Simulation summary

With GGA-PBEsol, we obtain for Ni2KSe2 [No. 139] (at a pressure of 8 GPa) a lattice parameter a of 3.784 Å, a unit cell dimension c of 11.83 Å, a D_calc of 6.166 g/cc, an average nearest-neighbour interatomic distance of 2.472 Å, a smallest first-neighbour distance of nickel of 2.306 Å and a longest center-to-vertex distance in the Ni coordination polyhedron of 2.306 Å. In the lab, Ni2KSe2 (I4/mmm) at ambient pressure shows a = 3.909, c = 13.412 Å (300 K, diffraction).